Calculated properties

- Nb2WCrN2 (P4mm), (110) surface, 4.3 Å film: PBE (remark: doubtful) surface energy 2.1 J/m2
- ScAgO2 (P63/mmc), neutral Sc vacancy, 32-atom cell: PBE net spin moment of the cell 2.972 μB, largest spin moment on one atom 0.313 μB
- hexagonal tungsten disulphide (P6₃/mmc), neutral sulfur vacancy defect (VS), 24-atom supercell, S-rich conditions: PET-OMAD-S+D3(BJ) (machine-learned potential) formation energy 3.7 eV
- Al3InN4 (P-43m), Cd substituting for In, 1 in 4: LDA net spin moment of the cell 1 μB, largest spin moment on one atom 0.134 μB
- W2AlSi3 (P4mm), Ge substituting for Si (next to 4 Al, 1 Si and 5 W), 1 in 12: PBE density of states within about 0.4 eV of the Fermi level 0.333 states/eV per atom
- monoclinic Sb₄Se₃Te₃ (C2/m), nanosheet, number of layers: 2: rev-vdW-DF2 mean distance to the nearest neighbour 2.909 Å, height between the outermost atoms 17.20 Å, mean spacing of the layers 9.899 Å
- In2AlNP2 (P3m1): MACE-MPA-0 (machine-learned potential) (remark: without LO-TO splitting) highest zone-center phonon 496 cm-1
- Ga4PAs3 (I-42m), neutral As vacancy (site 2 of 2), 32-atom cell, from the pure elements: PBE formation energy 3.0 eV
- SrCaCu10 (P6/mmm), neutral Ca-on-Cu antisite (site 1 of 3), 36-atom cell, from the pure elements: PBE formation energy 1.5 eV
- α-Si3N4 (P31c), neutral N vacancy (site 2 of 4), 28-atom cell, N-rich: PBE+D3(BJ) (remark: doubtful: it includes the strain energy of another functional's geometry) formation energy 5.8 eV
- LaCuO₂, slab model of the (112̄0) surface, ≈8 Å thick, La → In substitution at the outermost La sites: PBE electron affinity 3.7 eV
- monoclinic Li₃AlGa₂S₃Se₃ (Cm): MACE-MPA-0 (machine-learned potential) formation energy -0.9 eV/atom
- tetragonal CoCuAl₂ (P4/mmm), neutral copper antisite on the cobalt site (CuCo), periodic cell with 32 atoms: LDA density of states within about 0.4 eV of the Fermi level 0.408 states/eV per atom, largest spin moment on one atom 0.004 μB
- orthorhombic PtSi (Pnma): PET-OMat-S (machine-learned potential) volume 15 Å³/atom [observed: volume 14.79 Å³/atom (diffraction)]
- trigonal HfTiSi₂C₄ (P3m1): PBEsol lattice constant a 3.229 Å, lattice constant c 10.88 Å
- tetragonal TiNiSi₂ (P4/mmm), neutral nickel vacancy defect (VNi), pure-element reservoirs, 32-atom supercell: LDA formation energy 1.0 eV
- orthorhombic SnSi₂CGe₂ (010) (Imm2), d_slab = 5.8 Å: PBE mean distance to the nearest neighbour 2.255 Å, distance between the film's outermost nuclei 4.843 Å, shortest distance between two atoms 1.931 Å
- orthorhombic hafnium titanate (010) (P2₁2₁2), d_slab = 10.1 Å: r2SCAN surface energy 1.4 J/m2
- Sn2S3Se (Pmc21), sheet, 1 layer: PBE0@PBE (remark: doubtful) ionization potential 7.1 eV
- tetragonal TiTaNbC₃ (I4mm), molybdenum incorporated on the tantalum sublattice (MoTa), 1 out of 5: LDA lattice constant a 3.094 Å, lattice constant c 13.10 Å, mean distance from the doped site to its 6 nearest neighbours 2.189 Å, change in volume per atom -0.555 %
- cubic strontium fluoride (Fm3̄m): WC calculated band gap 6.9 eV
- orthorhombic Y₂PF₃ (Cmmm), neutral phosphorus vacancy defect (VP), periodic cell with 24 atoms: r2SCAN (remark: doubtful: the moment doesn't fit the electron count, so bands are partly filled on this k-mesh) net spin moment of the cell 0.776 μB, largest spin moment on one atom 0.118 μB
- PtAg3Cu4 (R3m): PET-OMat-S (machine-learned potential) elastic constant C44 27.97 GPa
- rhombohedral BiSbSeTe₂ (R3m), nanosheet, 1 monolayer: optB88-vdW (remark: doubtful) ionization potential 5.2 eV